MACE-MPA-0 (machine-learned potential) gives cubic PW in F-43m a volume of 19.7 Å³/atom. Experiment gives PW (Pnma) a volume of 14.39 Å³/atom (diffraction). PET-OMat-S (machine-learned potential) predicts that HfGe2SiO8 in Pmmm (at 7.5 GPa) has a volume of 9.9 Å³/atom. HSE06@PBE gives CdZn3Se4 in P3m1 a calculated smallest direct gap of 1.623 eV. When CdZn3Se4 (alloy, F-43m) is measured, the band gap is 2.46 eV (film, 15 K, photoluminescence). DFT (LDA) gives cubic AuGd in Pm-3m (at 4 GPa) (remark: doubtful) a density of states within about 0.2 eV of the Fermi level of 0.930 states/eV per atom, a mean Fermi velocity of 4.318 10⁵ m/s and a spin polarisation near the Fermi level of -26.32 %. AM05 predicts that hexagonal Al5Nb in P6322 has a volume of 16.0 Å³/atom. PET-MAD-S 1.6 (machine-learned potential) predicts that cubic AlLi2Pd in F-43m has a formation energy of -0.52 eV/atom. DFT-PBEsol gives WTi2 in I4/mmm (+1.5% biaxial strain in the (001) plane) a strain normal to the (001) plane of -1.958 %. DFT (LDA) predicts that InGa5P3Sb3 in Cm (on the lattice of InGa5As3Sb3) has a calculated band gap of 0.00 eV. DFT-r2SCAN gives rutile-type IrO2 (+1% biaxial strain in the (110) plane) a volume of 10.9 Å³/atom. As measured, unstrained IrO2 (P42/mnm) has a volume of 10.68 Å³/atom (diffraction). DFT-PBE predicts that rhombohedral ClHg2P in R3m has a density of states within about 0.2 eV of the Fermi level of 0.153 states/eV per atom and a mean Fermi velocity of 3.334 10⁵ m/s. PET-OMat-S (machine-learned potential) predicts that trigonal N3Ti2Zr in P-3m1 (at 2.5 GPa) (remark: without LO-TO splitting) has a highest zone-center phonon frequency of 562 cm-1. PET-OMat-S (machine-learned potential) gives rhombohedral CGa2S in R3m (+2% uniaxial strain along [0001], other dimensions held) (remark: without LO-TO splitting) a highest zone-center phonon frequency of 572 cm-1.